Calculated properties

Task: estimate the BEEF-vdW result for Sc2SbBi (space group P63/mmc) (+1.5% biaxial strain in the (0001) plane).
Answer: cell volume per atom 27.5 Å3/atom

Measurements on Ba2ZrO4 (I4/mmm) at ambient pressure find a volume of 17.16 Å³/atom (diffraction).
Q: What does rigid-ion Morse (force field) give for Ruddlesden-Popper Ba2ZrO4 (space group I4/mmm) (at 3 GPa)?
A: The cell volume per atom is 16.6 Å3/atom.

Experiment gives unstrained FeSi2 (P4/mmm) a volume of 12.47 Å³/atom (diffraction).
Q: What does DFT (LDA) give for FeSi2 (space group Fm-3m) (+0.5% biaxial strain in the (111) plane)?
A: The cell volume per atom is 12.4 Å3/atom.

When SiC (R3m) is measured, the volume is 10.33 Å³/atom (diffraction).
Q: What does rev-vdW-DF2 give for SiC (silicon carbide) (space group Cmmm)?
A: The cell volume per atom is 14.6 Å3/atom.